According to r2SCAN, LaY2Pt (Pnma) has a ΔHf of -0.72 eV atom⁻¹.

According to r2SCAN+rVV10, calcium antimonide (No. 62) has a ΔHf of -1.19 eV atom⁻¹. When Ca3Sb2 (phase not stated) is measured, the formation enthalpy is -174 kcal/mol (298 K).

According to r2SCAN+rVV10, LaPtP (P63/mmc) has a ΔHf of -1.54 eV atom⁻¹.

At the r2SCAN level, Al3BO6 (No. 8) shows a ΔHf of -3.12 eV atom⁻¹.

At the r2SCAN level, lanthanum sulfide bromide (No. 14) shows a ΔHf of -2.45 eV atom⁻¹.

According to r2SCAN+D4, ThPBr (No. 166) has a ΔHf of -1.62 eV atom⁻¹.

According to r2SCAN, phosphorus oxynitride (No. 81) has a ΔHf of -1.18 eV atom⁻¹. In experiments on PON (alloy, I-42d), the formation enthalpy is -371.7 kJ/mol (298 K, high-temperature solution calorimetry in sodium molybdate melt).

According to r2SCAN+rVV10, Lu2Ni2In (Cmmm) has a ΔHf of -0.56 eV atom⁻¹.